Ga5NAs4 (I-4m2)
functional: GFN1-xTB (tight binding)
atomic volume: 21.3 Å3/atom

monoclinic SrPdMnSiGe (C2)
functional: HSE
remark: doubtful
atomic volume: 19.6 Å3/atom

rhombohedral InAlAsSb (R3m)
functional: r²SCAN
atomic volume: 28.9 Å3/atom

rhombohedral TiNBr (R$\bar{3}$m), under uniaxial strain of -1% in the [11$\bar{2}$0] direction
functional: MACE-MPA-0+D3(BJ) (machine-learned potential)
atomic volume: 16.8 Å3/atom
observed: unstrained TiNBr (Pmmn): volume = 18.26 Å³/atom (diffraction)

rhombohedral CoIrGe$_{2}$Si$_{2}$ (R$\bar{3}$m)
functional: HSE
atomic volume: 14.7 Å3/atom

tetragonal YRu$_{2}$GeAs (I4mm)
functional: r²SCAN+SOC
atomic volume: 17.5 Å3/atom

L21 LuAu$_{2}$In
functional: GGA-PBEsol
atomic volume: 19.7 Å3/atom
observed: volume = 19.84 Å³/atom (diffraction)

rhombohedral lithium gold hydride LiAuH$_{2}$ (R$\bar{3}$m), under uniaxial strain of -2% in the [11$\bar{2}$0] direction
functional: MACE-MPA-0 (machine-learned potential)
atomic volume: 11.1 Å3/atom

cubic zinc titanium fluoride ZnTiF$_{6}$ (Fm$\bar{3}$m), (001) in-plane biaxial strain of -1.5%
functional: GGA-PBEsol
atomic volume: 14.3 Å3/atom

monoclinic Ta$_{2}$W$_{2}$Se$_{6}$TeS (Cm)
functional: rVV10
atomic volume: 22.5 Å3/atom

HfCoGe2 (P4/nmm), +1.5% biaxial strain in the (110) plane
functional: r²SCAN
atomic volume: 16.0 Å3/atom

Ba2Sb2O7 (Imma)
functional: HSE
atomic volume: 14.7 Å3/atom

monoclinic bismuth selenide Bi$_{2}$Se$_{3}$ (P2$_{1}$/m)
functional: r²SCAN+rVV10
atomic volume: 30.6 Å3/atom
observed: Bi2Se3 (R-3m): volume = 28.38 Å³/atom (diffraction)

trigonal In$_{2}$AlP$_{2}$Sb (P3m1)
functional: r²SCAN
atomic volume: 26.8 Å3/atom

TaPt2Se5Te (Cm)
functional: r²SCAN+D3(BJ)-ATM
atomic volume: 22.8 Å3/atom

PbGe2Te3 (Cm), -1% biaxial strain in the (001) plane
functional: GGA-PBEsol
atomic volume: 28.6 Å3/atom

Ca2VAsO7 (Cm), +1% uniaxial strain along [100]
functional: GGA-PBEsol
atomic volume: 14.5 Å3/atom

monoclinic In$_{4}$P$_{3}$N (Cm)
functional: r²SCAN+D4
atomic volume: 22.7 Å3/atom

ZrTiS4Br4 (C2)
functional: BEEF-vdW
atomic volume: 27.8 Å3/atom

hexagonal rhenium nitride Re$_{3}$N (P$\bar{6}$m2)
functional: GGA-PBEsol
atomic volume: 12.1 Å3/atom

tetragonal K$_{2}$Na$_{2}$OSe (P4mm), (100) in-plane biaxial strain of -1.6%
functional: LDA
atomic volume: 20.2 Å3/atom

tetragonal intermetallic Ti$_{4}$Mn (I4/m)
functional: r²SCAN
atomic volume: 15.6 Å3/atom

2H-CuGaO$_{2}$ (P6$_{3}$/mmc)
functional: r²SCAN
atomic volume: 11.0 Å3/atom
observed: CuGaO2 (R-3m): volume = 11.32 Å³/atom (diffraction)

RaSrSeTe (R3m)
functional: GGA-PBEsol
atomic volume: 37.1 Å3/atom